{"compound": "monoclinic Ba₂SnGeO₆", "space_group": "#4", "method": "DD-PBE0", "calculated band gap E_g [eV]": 5.63}
{"compound": "IrN2", "space_group": "P21/c", "system": "+2.4% uniaxial strain along [010]", "method": "r²SCAN", "atomic volume [Å^3/atom]": 9.3}
{"compound": "orthorhombic BaScAgS₂Se", "space_group": "#63", "method": "r²SCAN", "lattice parameter a [angstrom]": 4.048, "b [angstrom]": 13.87, "c lattice constant [angstrom]": 10.27, "calculated density [g cm⁻³]": 4.991, "nearest-neighbor distance averaged over all atoms [angstrom]": 2.642, "min. Se–1NN distance [angstrom]": 2.588}
{"compound": "rhombohedral Ba₄N₂HCl", "space_group": "#166", "method": "PBE0", "lowest zone-center optical phonon frequency (negative if imaginary) [cm^-1]": 25.82}
{"compound": "HfPt2S3Se3", "space_group": "P3m1", "method": "rVV10", "lowest zone-center optical phonon frequency (negative if imaginary) [cm^-1]": 23.71}
{"compound": "rhombohedral CdHfN₂", "space_group": "#166", "system": "+1.6% biaxial strain in the (0001) plane, other dimensions held", "method": "r²SCAN", "strain energy E_s [meV per atom]": 10.21, "⟨σ_∥⟩ (tension positive) [GPa]": 7.789}
{"compound": "rhombohedral CaLaAsS", "space_group": "#160", "method": "WC", "m_e* [m₀]": 0.32}
{"compound": "β-SeO2", "space_group": "Pmc21", "system": "-0.8% biaxial strain in the (001) plane", "method": "optB88-vdW", "strain energy E_s [meV per atom]": 0.541, "⟨σ_∥⟩ (tension positive) [GPa]": -0.627}
{"compound": "orthorhombic Y₂S₃", "space_group": "#70", "method": "HSE", "calculated band gap E_g [eV]": 2.72, "lab value": "Y2S3 (monoclinic, P21/m): band gap = 2.58 eV"}
{"compound": "monoclinic Ga₆Sb₃Se₂S", "space_group": "#12", "method": "vdW-DF-cx", "electronic DOS in a window of about ±0.4 eV centered on the Fermi energy [states/eV per atom]": 0.380}
{"compound": "rhombohedral InGa₂BP₄", "space_group": "#160", "method": "GFN1-xTB (tight binding)", "lowest zone-center optical phonon frequency (negative if imaginary) [cm^-1]": 43.78}
{"compound": "orthorhombic Y₂NiGe", "space_group": "#38", "method": "PET-OMat-S (machine-learned potential)", "remark": "without LO-TO splitting", "maximum zone-center phonon frequency (no LO-TO splitting) [cm^-1]": 203}
{"compound": "NbRuSi", "space_group": "P-6m2", "system": "+2% biaxial strain in the (10-10) plane", "method": "PET-OMat-S (machine-learned potential)", "strain energy E_s [meV per atom]": 10.62, "⟨σ_∥⟩ (tension positive) [GPa]": 5.492}
{"compound": "orthorhombic CsNaMg₂SbAs", "space_group": "#44", "method": "r²SCAN", "atomic volume [Å^3/atom]": 32.1}
{"compound": "cubic Ba₄Te₃O", "space_group": "#221", "method": "PET-MAD-S 1.6 (machine-learned potential)", "remark": "doubtful: the cell and its end members may not have kept one structure", "formation energy referenced to the Fm3̄m phases of BaO and BaTe [meV per atom]": 330.2}
{"compound": "tetragonal BaLuIn₂", "space_group": "#123", "method": "PET-OMAD-S (machine-learned potential)", "c11 [GPa]": 39.11, "c12 [GPa]": 42.34, "c13 [GPa]": 36.31, "c33 [GPa]": 60.48, "c44 [GPa]": 31.63}
{"compound": "LaNi2As2", "space_group": "I4/mmm", "system": "+1.5% biaxial strain in the (001) plane", "method": "r²SCAN", "remark": "without LO-TO splitting", "maximum zone-center phonon frequency (no LO-TO splitting) [cm^-1]": 230}
{"compound": "hexagonal YC₂", "space_group": "#191", "system": "on the lattice of YB2", "method": "MACE-MPA-0 (machine-learned potential)", "remark": "without LO-TO splitting", "maximum zone-center phonon frequency (no LO-TO splitting) [cm^-1]": 161}
{"compound": "rhombohedral LuTl₂InCl₆", "space_group": "#146", "method": "HSE", "Debye temperature from elastic constants [K]": 97.87}
{"compound": "Cd4S2SeTe", "space_group": "R3m", "system": "+0.75% uniaxial strain along [1-100]", "method": "r²SCAN", "remark": "without LO-TO splitting", "maximum zone-center phonon frequency (no LO-TO splitting) [cm^-1]": 287}
{"compound": "monoclinic Mg₄BeCdTe₆", "space_group": "#8", "method": "PET-OMat-S (machine-learned potential)", "G_Hill [GPa]": 14.44, "Hill-averaged Young's modulus [GPa]": 38.31, "Γ-point frequency of the computational cell's topmost phonon branch [cm^-1]": 399.7, "formation energy referenced to the P31m phases of Be₅CdTe₆ and Mg₅CdTe₆ [meV per atom]": 15.46, "Poisson's ratio ν_H in the Hill approximation": 0.327, "aggregate compressional wave velocity V_P [km s⁻¹]": 3.665}
{"compound": "NbTiC2", "space_group": "Pmmn", "method": "GGA-PBEsol", "atomic volume [Å^3/atom]": 10.5}
{"compound": "HfPd2Ni", "space_group": "I4/mmm", "method": "PET-OMat-S (machine-learned potential)", "G_Hill [GPa]": 70.81, "Hill-averaged Young's modulus [GPa]": 186.9, "c11 [GPa]": 227.4, "c12 [GPa]": 147.9, "c13 [GPa]": 139.7, "c33 [GPa]": 249.8}
{"compound": "BaAuCu", "space_group": "P-6m2", "method": "r²SCAN", "electrical resistivity at 300 K [μΩ·cm]": 15.1}
{"compound": "monoclinic Sr₂Sc₃InO₈", "space_group": "#8", "system": "+0.75% biaxial strain in the (100) plane", "method": "HSE", "longest O bond length in the first coordination shell [angstrom]": 2.307, "relative change in the (100) interplanar spacing [%]": -0.586}
{"compound": "trigonal Ga₃Al₃TeSe₂S₃", "space_group": "#157", "system": "+2% biaxial strain in the (0001) plane, other dimensions held", "method": "LDA", "strain energy E_s [meV per atom]": 6.846, "⟨σ_∥⟩ (tension positive) [GPa]": 2.357}
{"compound": "orthorhombic Nb₅Ag", "space_group": "#65", "system": "+3% uniaxial strain along [100]", "method": "r²SCAN", "longest Nb bond length in the first coordination shell [angstrom]": 3.373, "mean transverse strain ε_trans [%]": -0.934}
{"compound": "Zr4S2TeSe5", "space_group": "P1", "method": "r2SCAN+D3(BJ)", "atomic volume [Å^3/atom]": 25.8}
{"compound": "rhombohedral Ba₂BiTaO₆", "method": "DSH", "calculated direct band gap [eV]": 4.359, "lab value": "Ba2BiTaO6 (R-3): band gap = 3.2 eV (film, 40 nm, optical absorption)"}
{"compound": "ScRhNiCd", "space_group": "F-43m", "method": "LDA", "atomic volume [Å^3/atom]": 14.8}
{"compound": "GaAsSiSe", "space_group": "P3m1", "method": "evGW@r2SCAN", "calculated direct band gap [eV]": 2.267}
{"compound": "trigonal SrMgCu₂Ge₂", "space_group": "#164", "method": "PET-OMAD-S (machine-learned potential)", "atomic volume [Å^3/atom]": 18.5}